Computed values

## ordered In₀.₅Ga₀.₅N(112̄0) slab in P3m1, d_slab = 10.1 Å
PBE+D4 results
electron affinity χ: 4.58 eV

## C1 N1 Ti2(110) slab in P4/mmm, d_slab = 8.5 Å
GGA-PBE results
remark: doubtful: it includes the strain energy of another functional's geometry
surface energy σ: 1.30 J/m²

## HfZrTi2O8 in P2
AM05 results
enthalpy of mixing ΔH_mix from the P2/c end members HfTiO₄ and ZrTiO₄: 0.108 meV per atom

## tantalum pentoxide (Ta₂O₅) in Cmmm, (010) surface, d_slab = 13.0 Å
HSE06@PBE results
VBM depth below vacuum: 6.83 eV

## rock salt yttrium antimonide(001) slab in Fm3̄m, d_slab = 18.4 Å
PET-OMat-S (machine-learned potential) results
surface energy σ: 0.52 J/m²

## ZrTiNbN3 in Imm2, (010) surface, 6.6 Å film
rev-vdW-DF2 results
WF: 2.96 eV

## PtPdGeSi in P21/m, (010) surface, 7.2 Å film
r²SCAN results
remark: doubtful: it includes the strain energy of another functional's geometry
surface energy σ: 1.39 J/m²

## La1 O1 S1 in Cmce
r²SCAN results
cell parameter a: 13.25 Å
b: 5.944 Å
unit cell dimension c: 5.939 Å
ρ: 5.309 g/cm³
mean nearest-neighbour distance: 2.289 Å
minimum nearest-neighbour distance: 2.093 Å
experiment: a = 13.215, b = 5.943, c = 5.938 Å (diffraction, on the paper's own axes)

## ordered In₀.₅Ga₀.₅S in R3m, 2D sheet, layer number N = 1
PBEsol+D3 results
remark: doubtful: it includes the strain energy of another functional's geometry
formation enthalpy: -0.59 eV/atom

## GaAlO3 in R32
HSEsol results
calculated widest band gap in the vicinity of the Fermi level: 5.917 eV
calculated energy of the lowest unoccupied state relative to the highest occupied state: 5.917 eV
experiment: GaAlO3 (alloy, R-3c): band gap = 6.45 eV (film, XPS energy-loss onset)

## ordered InSe₀.₅S₀.₅ in Pmn2₁
GGA-PBEsol results
calculated energy band gap: 0.61 eV

## zinc-blende InP in F-43m, (110) surface, 12.6 Å film
LDA (VWN) results
calculated lowest direct bandgap: 0.842 eV
experiment: bulk InP (sphalerite, F-43m): band gap = 1.35 eV (at Γ)

## Bi1 N3 Sc2(010) slab in Immm, d_slab = 7.2 Å
HSE results
electron affinity χ: 2.78 eV

## ordered AlP₀.₈As₀.₂ in R3m, Ge_Al (site 2 of 5), Ge doping level: 6.67%
HSE results
calculated widest band gap in the vicinity of the Fermi level: 1.366 eV
largest local spin magnetic moment μ_spin: 0.126 μ_B

## BAlP2 in R3m
GGA-PBEsol results
average volume per atom: 15.9 Å³/atom

## Mo1 Si1 in P2₁3, Bi_Si, Bi doping level: 6.25%
GGA-PBEsol results
electronic density of states near the Fermi level (within about 0.4 eV): 0.645 states/eV per atom

## TaW2Ru9 in P-3m1
GGA-PBEsol results
average volume per atom: 14.0 Å³/atom

## ordered GaP₀.₅As₀.₅ in P4̄m2, neutral V_P, supercell of 32 atoms
GGA-PBE results
calculated energy of the lowest unoccupied state relative to the highest occupied state: 0.000 eV

## As1 Bi1 Mn2 in P6̄m2
MACE-MPA-0 (machine-learned potential) results
average volume per atom: 19.9 Å³/atom

## Cu1 P1 Si1 Zr1(100) slab in P4/nmm, d_slab = 5.3 Å
MACE-MPA-0 (machine-learned potential) results
surface energy σ: 1.68 J/m²

## α-quartz silica, Ge_Si, substituted fraction x = 1/9
HSE06@PBE results
calculated widest band gap in the vicinity of the Fermi level: 7.219 eV
calculated energy of the lowest unoccupied state relative to the highest occupied state: 7.219 eV
experiment: undoped SiO2 (α-quartz, P3121): band gap = 8.9 eV

## Co1 Ru1 Si2(001) slab in P2₁, d_slab = 4.6 Å
GGA-PBEsol results
surface energy σ: 2.19 J/m²

## Ag1 Cu1 Ni1 Sn1 in F4̄3m
GGA-PBEsol results
average volume per atom: 14.6 Å³/atom

## H1 Li4 P1 in C2/c
GGA-PBEsol results
cell parameter a: 7.511 Å
b: 12.14 Å
unit cell dimension c: 5.310 Å

## Si2CGe in P3m1, P substituting for C, 1 in 9
rVV10 results
remark: doubtful: it includes the strain energy of another functional's geometry
substitutional energy: -1.04 eV

## hexagonal Laves phase TaFe₂, Ru_Fe (site 2 of 2), Ru doping level: 12.5%
RPBE results
remark: doubtful
electronic density of states near the Fermi level (within about 0.4 eV): 1.199 states/eV per atom
spin polarisation in the vicinity of the Fermi level: -1.68 %
total magnetization of the cell: 3.211 μ_B
largest local spin magnetic moment μ_spin: 1.025 μ_B

## Ge1 S1 Se1, neutral V_S in a sheet, supercell of 36 atoms
PBE+D3(BJ) results
total magnetization of the cell: 0.000 μ_B
largest local spin magnetic moment μ_spin: 0.000 μ_B

## brookite titanium dioxide(010) slab, d_slab = 9.2 Å
r²SCAN results
VBM depth below vacuum: 8.28 eV
experiment: TiO2 (anatase, I41/amd): ionisation energy = 7.3 eV (valence band maximum relative to vacuum)

## bcc iron in Im3̄m
LDA (VWN) results
electronic density of states near the Fermi level (within about 0.2 eV): 1.008 states/eV per atom
Fermi velocity averaged over the Fermi surface: 3.930 10⁵ m/s
spin polarisation in the vicinity of the Fermi level: 44.66 %
largest local spin magnetic moment μ_spin: 2.168 μ_B
experiment: ordered moment = 2.2 μB (bcc, for Fe, 0 K, neutron diffraction)

## niobium diarsenide (NbAs₂) in C2/m, (100) surface, d_slab = 4.1 Å
GGA-PBEsol results
mean nearest-neighbour distance: 2.563 Å
geometric slab thickness excluding atomic radii: 3.310 Å
minimum nearest-neighbour distance: 2.526 Å

## Ru2 Ta1 Ti1(100) slab in Pmma, d_slab = 4.4 Å
LDA results
WF: 4.65 eV

## WTeS in C2/m, sheet, 1 layer
HSE06@PBE results
calculated energy band gap: 1.80 eV